At the rev-vdW-DF2 level, Sb2Ga2S3Te3 [R3m] shows a DOS near E_F (about ±0.2 eV) of 0.130 states/eV per atom.
According to DFT-PBEsol, Ba2Pt2Pd2Sb3 [I-4m2] has a DOS near E_F (about ±0.2 eV) of 0.417 states/eV per atom, a G_VRH of 29.77 GPa, a Young's modulus E in the Hill approximation of 80.06 GPa, an elastic modulus C11 of 122.5 GPa, an elastic modulus C12 of 53.10 GPa and an elastic modulus C13 of 72.11 GPa.
According to DFT (r2SCAN), TiNi2Si6 [P-3m1] (-3% biaxial strain in the (0001) plane, other dimensions held) has a DOS near E_F (about ±0.2 eV) of 0.322 states/eV per atom and an average in-plane normal stress (+ tensile, − compressive) of -12.97 GPa.
As measured, CeGe3Ir (I4mm) has an ordered moment of 0.62 μB (for Ce, 1.5 K, powder neutron diffraction). According to DFT (r2SCAN), tetragonal CeGe3Ir [I4mm] has a DOS near E_F (about ±0.2 eV) of 1.570 states/eV per atom, a spin polarization around the Fermi energy of 76.79 % and a maximum atom-resolved spin moment of 0.638 μ_B.